Computed values

Compound  Space group  System  experiment  Functional  Computed band-gap energy [eV]
trigonal NaMnTiF6  P-31c  -  -  DFT-r2SCAN  1.04
tetragonal RbAgCl2  P4/nmm  -  -  r²SCAN+rVV10  2.71
cubic Li2BaPb  Fm-3m  -  -  DFT-r2SCAN  0.00
rhombohedral RbK2Au3As2  R-3m  -  -  DFT-HSE06  1.44
orthorhombic zinc tin nitride  Pna21  -  -  DFT-HSE06  1.33
TlNO3  P31  -  -  DFT-HSE06  4.53
orthorhombic Ti3Rh3Sb2As  Imm2  -  -  DFT-r2SCAN  0.95
tetragonal Mn6Pt2N  P4/mmm  -  -  DFT-PBE  0.00
rhombohedral TiP2S6  R3  -  -  r²SCAN+rVV10  1.45
Zn2Al2TaN5  Cc  -  -  DFT-HSE06  4.14
Ni3CoO4  Pm-3m  -  -  DFT-HSE06  3.97
BPH2F6  P1  -  -  DFT-HSE06  9.41
tetragonal SrYPb  I4/mmm  no spin  -  DFT-r2SCAN  0.00
BaTcSbF  P4/nmm  -  -  DFT-r2SCAN  0.00
monoclinic Ba2HfTiSe6  Cm  -  -  DFT-HSE06  0.49
hexagonal CaPd6B3  P-6m2  -  -  DFT-r2SCAN  0.00
monoclinic Li4SeS2  Cm  -  -  DFT-r2SCAN  2.12
cubic RbCaAlF6  F-43m  -  -  DFT-HSE06  9.52
rhombohedral GaAlO3  R-3  -  GaAlO3 (alloy, R-3c): band gap = 6.45 eV (film, XPS energy-loss onset)  DFT-HSE06  6.05
tetragonal RbAg2As  P4/nmm  -  -  DFT-r2SCAN  1.15
cubic Cs2NaGdF6  Fm-3m  -  -  DFT-PBE  4.52
pyrophyllite-1Tc (AlSi2O5(OH))  -  -  -  DD-r²SCANH  10.22
orthorhombic LaSiSb  Cmcm  -  -  r²SCAN+rVV10  0.00
Gd2RhAs2  P63/mmc  -  -  DFT-r2SCAN  0.00